Calculated properties

FFeO3Sr2 (P4/nmm) by DFT-HSE06 -> net magnetic moment 0.7 μB per atom
MgNiO2 (Fd-3m), same cell size and shape as FeNiO2 by PW91 -> net magnetic moment 0.5 μB per atom
BrMnS2Sb (C2/m), AFM stacking of FM (001) layers by DFT-PBEsol -> net magnetic moment 0.0 μB per atom
FeNi (C2/m) by LAK -> net magnetic moment 1.8 μB per atom [expt.: Fe0.5Ni0.5 (alloy, Fm-3m): saturation moment per atom = 1.69 μB (experimental value quoted from Swartzendruber et al.)]
GdGe12Ir4 (Im-3) by PBE+U -> net magnetic moment 0.4 μB per atom
Fe2Pb (P63/mmc) by revTPSS -> net magnetic moment 1.6 μB per atom
Co (Fm-3m) by DFT (LDA) -> net magnetic moment 1.5 μB per atom [expt.: saturation moment per atom = 1.7 μB (fcc, approximate value)]
OSeV (Cmmm) by DFT-PBEsol -> net magnetic moment 0.3 μB per atom
AlNi2O4 (Fd-3m) by DFT-HSE06 -> net magnetic moment 0.4 μB per atom
CoF8Mg3 (Cmmm), +2% equibiaxial strain in (100) by PBE+U -> net magnetic moment 0.2 μB per atom
O4RuTi (Cmmm), +3% biaxial strain in (100), no Poisson relaxation by DFT-PBE -> net magnetic moment 0.3 μB per atom
Fe2MnNi9 (Cmmm), -1.5% biaxial strain in (001), no Poisson relaxation by DFT-PBEsol -> net magnetic moment 1.2 μB per atom
NiAs-type CrTe (P63/mmc), ferromagnetically ordered by PW91 -> net magnetic moment 1.8 μB per atom [expt.: CrTe (P63/mmc): saturation moment per atom = 1.2 μB]
LaCrGe3 (P63/mmc), -3% biaxial strain in the (0001) plane, other dimensions held by revPBE -> net magnetic moment 0.2 μB per atom [expt.: unstrained LaCrGe3 (hexagonal, P63/mmc): saturation moment per atom = 0.25 μB]
Fe2MnNi2 (P4/mmm), uniaxially strained by -1.5% along [001] by DFT-PBE (remark: doubtful) -> net magnetic moment 1.2 μB per atom
MnFeNi6 (P4/mmm), +2.4% biaxial strain in the (110) plane, other dimensions held by DFT-PBE -> net magnetic moment 1.3 μB per atom
NaNbO9V3 (Pmn21) by PBE+U -> net magnetic moment 0.2 μB per atom
MnO4RbSb (Pnma) by DFT-r2SCAN -> net magnetic moment 0.0 μB per atom
MnFe2CoNi8 (Pmmm) by DFT-PBE -> net magnetic moment 1.3 μB per atom
O6RbV2Y (P4/mmm) by DFT-r2SCAN -> net magnetic moment 0.2 μB per atom
MnVP2 (P-3m1) by DFT-PBEsol -> net magnetic moment 0.4 μB per atom
Fe3Co2Mn (P-3m1) by DFT-PBEsol -> net magnetic moment 2.1 μB per atom
cubic F6FeKRb2 by DFT-r2SCAN -> net magnetic moment 0.5 μB per atom
Co2FeNi (P4/mmm) by DFT-PBE -> net magnetic moment 1.6 μB per atom
Co8PdRu (P2/m) by rev-vdW-DF2 -> net magnetic moment 1.3 μB per atom
Co5Fe6Ni (Pmmm), +4.5% shear deformation between [010] and [100] by DFT-PBEsol -> net magnetic moment 2.1 μB per atom
cubic CoLaO3 (Pm-3m) by LDA+U (remark: doubtful) -> net magnetic moment 0.0 μB per atom [expt.: CoLaO3 (phase not stated): saturation moment per atom = 0.14 μB (film, 10 K, epitaxially strained on LSAT(111))]
Al7Co4Ni3 (P3m1) by DFT-PBE -> net magnetic moment 0.3 μB per atom
SrLuNi4O7 (Cmc21) by DFT-r2SCAN -> net magnetic moment 0.1 μB per atom
B2 CoSi, +2.4% equibiaxial strain in (111) by DFT (LDA) -> net magnetic moment 0.2 μB per atom
Co3Rh (P-6m2) by rSCAN -> net magnetic moment 1.6 μB per atom
AgCuO4 (Imma), +2% uniaxial strain along [010] by DFT-PBE -> net magnetic moment 0.1 μB per atom